Simulation summary

crystal & space group & system & functional & remark & result & experiment \\
\hline
SbAs5S3Se6 & Cm & - & PET-OMAD-S+D3(BJ) (machine-learned potential) & - & V/N 20.9 A^3/atom & - \\
monoclinic HfZr2NbSe8 & P2/m, monoclinic & - & rev-vdW-DF2 & - & near-Fermi-level density of states (DOS, window half-width ≈ 0.4 eV) 0.337 states/eV per atom & - \\
ZnIn4P4Se & R3m & +2.4% biaxial strain in the (0001) plane & r2SCAN50 & doubtful: the k-mesh, or the interpolation on it, may be too coarse & calculated band gap 3.29 eV & - \\
rhombohedral SrAu4Sb2 & R-3m, rhombohedral & - & r²SCAN & - & formation enthalpy -0.37 eV atom⁻¹ & - \\
orthorhombic silver indium sulfide (AgInS2) & Pna2_1, orthorhombic & - & r²SCAN & - & unit-cell parameter a 7.046 Å; lattice parameter b 8.291 Å; unit-cell parameter c 6.742 Å; crystal density 4.837 g/cc; mean nearest-neighbour (NN) spacing 2.493 Å & a = 6.997, b = 8.273, c = 6.694 Å (diffraction, on the paper's own axes); AgInS2 (chalcopyrite, I-42d): density 5 g/cm³ (X-ray) \\
Rh2Al2Sn & P-3m1 & on the lattice of Rh2In2Sn & vdW-DF3-opt1 & - & near-Fermi-level density of states (DOS, window half-width ≈ 0.2 eV) 0.495 states/eV per atom & - \\
tetragonal PtCuAl6 & P4/mmm, tetragonal & - & r²SCAN & - & formation enthalpy -0.32 eV atom⁻¹ & - \\
C12H4I4O2S4 & P-1 & at 3 GPa & r2SCAN+D4 & - & V/N 14.7 A^3/atom & C12H4I4O2S4 (P-1) at ambient pressure: volume 17.76 Å³/atom (300 K, diffraction) \\
cubic AuIn2 & Fm-3m, cubic & under uniaxial strain of -1.5% in the [111] direction & PBEsol & - & V/N 23.2 A^3/atom & unstrained AuIn2 (Fm-3m): volume 22.91 Å³/atom (diffraction) \\
rhombohedral Ta5C3Sb2 & R-3m, rhombohedral & - & PET-OMat-S (machine-learned potential) & - & stiffness matrix element C44 84.97 GPa; Poisson's ratio from the Hill-averaged bulk and shear moduli 0.322; vL (polycrystal) 4.766 km/s; polycrystalline transverse sound velocity 2.440 km/s; Debye temperature derived from elastic moduli 330.7 K & - \\
tetragonal Ti4RuCo4Ni & P4/mmm, tetragonal & - & r²SCAN & - & near-Fermi-level density of states (DOS, window half-width ≈ 0.2 eV) 0.884 states/eV per atom & - \\
monoclinic Te2SeSO8 & Cm, monoclinic & - & PET-OMat-S (machine-learned potential) & - & V/N 16.3 A^3/atom & - \\
cubic Nb6CoPt & Pm-3, cubic & - & mTASK & - & optical reflectivity at a wavelength of 589 nm 65.34 %; index of refraction n for 589 nm light 3.474; extinction coefficient at 589 nm 4.480; index of refraction n for 193 nm light 1.693; extinction coefficient at 193 nm 2.728 & - \\
tetragonal Ti4FeCu3 & P4/mmm, tetragonal & - & r²SCAN & doubtful & crystal density 6.448 g/cc; mean nearest-neighbour (NN) spacing 2.621 Å; unit-cell parameter a 3.039 Å; unit-cell parameter c 12.21 Å; average distance from the Ti site to its first coordination shell 2.743 Å & - \\
trigonal Nb4Mo3Ni2 & P-3m1, trigonal & - & HISS & - & calculated band gap 0.00 eV & - \\
stannite copper zinc germanium sulfide & - & - & LAK & - & V/N 19.4 A^3/atom & - \\